First-principles data

Q: What does r²SCAN give for Cu2MgO8V2 (space group P2_1/c, No. 14)?
A: The mean atomic volume is 11.8 Å³ per atom.
In the lab, it shows a volume of 11.92 Å³/atom (diffraction).

Q: What does r2SCAN+rVV10 give for HgCdSe2 (space group Cm)?
A: The incompressibility is 53 GPa.

Q: What does GW (G₀W₀@r2SCAN) give for BLa3N2O3 (space group Pnma, No. 62)?
A: The calculated E_g^dir is 2.38 eV, the quasiparticle weight at the valence band maximum is 0.77, the Z_CBM is 0.82, the calculated fundamental gap including spin–orbit effects is 2.38 eV and the calculated minimum direct band gap with spin-orbit coupling is 2.38 eV.

Q: What does r²SCAN give for CuPt2Sc4 (space group R-3m, No. 166)?
A: The density of states at the Fermi level with spin-orbit coupling is 0.68 per eV per atom and the atomisation energy per atom including spin-orbit effects is 5.21 eV atom⁻¹.

Task: estimate the r2SCAN+U+rVV10 result for Fe2I8LiRb (space group P-3, No. 147).
Answer: absolute local spin moment on Fe including SOC 3.80 μB

Task: estimate the HSE06 result for Cl6CuNa2Rh (space group R3, No. 146).
Answer: calculated E_g^dir 2.24 eV and calculated fundamental gap including spin–orbit effects 1.91 eV

Q: What does r²SCAN give for Ca3Cu8 (space group Im-3m)?
A: The nearest-neighbour Cu–Cu distance is 2.48 Å and the shortest Ca–Cu bond length is 2.89 Å.

Q: What does r2SCAN+rVV10 give for Ge2SbSe3 (space group P2_1/m, No. 11)?
A: The CIELAB lightness L* is 70, the a* is 0.00, the CIELAB b* (+ yellow, − blue) is -1 and the chroma C* is 1.

Task: estimate the r²SCAN result for Ga4La3Mg7 (space group C2/m, No. 12).
Answer: density of states at the Fermi energy 0.41 per eV per atom

Task: estimate the r²SCAN result for NiCu4Zn15 (space group P4/mmm).
Answer: unscreened Drude plasma energy 8.17 eV, smallest principal Drude plasma energy ħω_p 7.86 eV, lowest bulk plasmon energy 12.59 eV, plasmonic quality factor −ε_1/ε_2 at 633 nm 0.97, solar absorptance α_s (opaque) 23 % and daylight transmittance of a 10 nm film 20 %

Task: estimate the r²SCAN result for HgO9Ra3Ta2 (space group P-3m1, No. 164).
Answer: conduction-band density-of-states effective mass 1.1 m_e, CB effective density of states at 300 K 2.9e+19 per cm³, energy offset of the second conduction band from the first 0.89 eV, hole effective mass m_p* 0.86 m_e, hole DOS mass m_dh 5.3 m_e and N_v at 300 K 3e+20 per cm³

Task: estimate the r2SCAN shifted to the HSE06 gap result for AgF5Hf (space group Immm, No. 71).
Answer: refractive index n (λ → ∞) 1.48, ε_inf 2.20, refractive index at 589 nm 1.50, Δn (long-wavelength limit) 0.046, 589 nm birefringence 0.049 and Abbe coefficient 66

Task: estimate the HSE06 result for CaBi2S2F4 (space group I4/mmm).
Answer: calculated band gap 2.83 eV

Task: estimate the r²SCAN result for Mn2Co4GaSi (space group R-3m).
Answer: number of electrons in occupied 3d states per Mn atom 5.8, Mn 3d-band center vs. E_F (occupied states) -2.31 eV, number of electrons in occupied 3d states per Co atom 8.0, Co 3d-band center vs. E_F (occupied states) -1.88 eV, number of electrons in occupied 4s states per Ga atom 1.2 and Ga 4s-band center vs. E_F (occupied states) -7.69 eV

Task: estimate the r²SCAN result for Nb2PdPt9 (space group P4/mmm).
Answer: resistivity–mean free path product along the worst axis 30.4 ×10⁻¹⁶ Ω m²

Task: estimate the r²SCAN result for YbPtAl (space group Pnma).
Answer: resistivity–mean free path product along the worst axis 37.2 ×10⁻¹⁶ Ω m²

Task: estimate the r²SCAN result for AsO5Sb (space group C2/c, No. 15).
Answer: enthalpy of formation -1.38 eV atom⁻¹

Task: estimate the r²SCAN result for Ag2BaIn (space group P6_3/mmc, No. 194).
Answer: plasma frequency 4.67 eV, Fermi velocity v_F (rms) 6.55 ×10⁵ m/s, ρλ 17.1 ×10⁻¹⁶ Ω m², ħω_p,min 2.48 eV, maximum Drude plasma frequency 5.45 eV and ρλ product along the best axis 13.6 ×10⁻¹⁶ Ω m²

Q: What does r2SCAN+rVV10 give for CTe5V4 (space group C2/m, No. 12)?
A: The maximum spin moment within an atomic sphere is 1.31 μB.

Q: What does r2SCAN+U give for O'3-MnNaO2?
A: The incompressibility is 105 GPa.

Q: What does r2SCAN+rVV10 give for Ba2Rb3S6U (space group C2/m, No. 12)?
A: The site-projected magnetic moment of U is 1.21 μB.

Q: What does r²SCAN give for MgRhIn (space group P42/mmc)?
A: The reflectivity at 450 nm is 36 %, the reflectivity at 550 nm is 45 %, the reflectivity at 633 nm is 56 % and the reflectivity at 650 nm is 58 %.

Q: What does r2SCAN+rVV10 shifted to the HSE06 gap give for KSe4TaTl2 (space group I-42m, No. 121)?
A: The energy at which direct absorption first reaches 1 per micrometre is 2.99 eV, the calculated absorption edge offset above E_g is 0.18 eV, the energy at which direct absorption first reaches 10 per micrometre is 3.22 eV, the linear absorption coefficient (direct transitions, 589 nm) is 0.00 per μm and the ideal solar cell efficiency η (thickness L = 0.5 μm, direct absorption) is 4.6 %.

Q: What does r²SCAN give for NiPd3Sn2 (space group Ibam, No. 72)?
A: The number of electrons in occupied 3d states per Ni atom is 9.0, the Ni 3d-band center vs. E_F (occupied states) is -1.87 eV, the number of electrons in occupied 4d states per Pd atom is 9.4, the Pd 4d-band center vs. E_F (occupied states) is -3.43 eV, the number of electrons in occupied 5s states per Sn atom is 1.4 and the Sn 5s-band center vs. E_F (occupied states) is -8.23 eV.

Q: What does r²SCAN give for ZrTi2Ni3PdAs4 (space group Pm)?
A: The shortest Ni–As bond length is 2.33 Å, the shortest Pd–As bond length is 2.43 Å, the shortest Ti–As bond length is 2.49 Å and the shortest Zr–As bond length is 2.71 Å.

Q: What does r²SCAN give for AgCl8Li2Tc (space group C2/m, No. 12)?
A: The Bader volume averaged over Li sites is 3.9 Å3, the Bader volume averaged over Ag sites is 17.7 Å3, the Bader volume averaged over Tc sites is 12.3 Å3 and the Bader volume averaged over Cl sites is 30.5 Å3.

Q: What does r²SCAN give for sanguite (Cl3CuK)?
A: The elastic modulus c44 is 12.5 GPa, the elastic modulus c55 is 12.1 GPa, the elastic modulus c66 is 11.1 GPa, the elastic modulus c15 is 6.1 GPa, the elastic modulus c25 is 3.2 GPa and the elastic modulus c35 is 3.6 GPa.

Task: estimate the r²SCAN result for CaGa2O6Si (space group C2/c, No. 15).
Answer: m_h at 5° to the (100) plane normal 1.8 m_e, b-axis hole effective mass 3.0 m_e and hole effective mass at 5° from the c axis 6.0 m_e

Q: What does r²SCAN give for CuGeZr4 (space group I422, No. 97)?
A: The interband contribution to ε_2 at 0.5 eV is 79, the interband contribution to ε_2 at 0.75 eV is 51, the interband contribution to ε_2 at 1 eV is 39, the interband contribution to ε_2 at 1.25 eV is 30, the interband contribution to ε_2 at 1.5 eV is 24 and the interband contribution to ε_2 at 2 eV is 16.

Q: What does r2SCAN+rVV10 give for BaSe3Zr (space group Pnma, No. 62)?
A: The conduction-band density-of-states effective mass is 0.60 m_e, the CB effective density of states at 300 K is 1.2e+19 per cm³, the energy offset of the second conduction band from the first is 0.00 eV, the hole effective mass m_p* is 0.66 m_e, the hole DOS mass m_dh is 1.2 m_e and the N_v at 300 K is 3.1e+19 per cm³.

Q: What does r2SCAN+rVV10 give for Ag3Cl8Pd (space group R-3m, No. 166)?
A: The silver electric field gradient (V_zz) is 4.50 ×10²¹ V/m² and the η_Q(Ag) is 0.67.

Q: What does r2SCAN+rVV10 give for Br10NRe2Tl3 (space group I4/mmm, No. 139)?
A: The conduction-band density-of-states effective mass is 4.6 m_e, the CB effective density of states at 300 K is 2.5e+20 per cm³, the energy separation to the next conduction band of the same spin is 0.00 eV, the hole effective mass m_p* is 5.1 m_e, the hole DOS mass m_dh is 5.2 m_e and the N_v at 300 K is 3e+20 per cm³.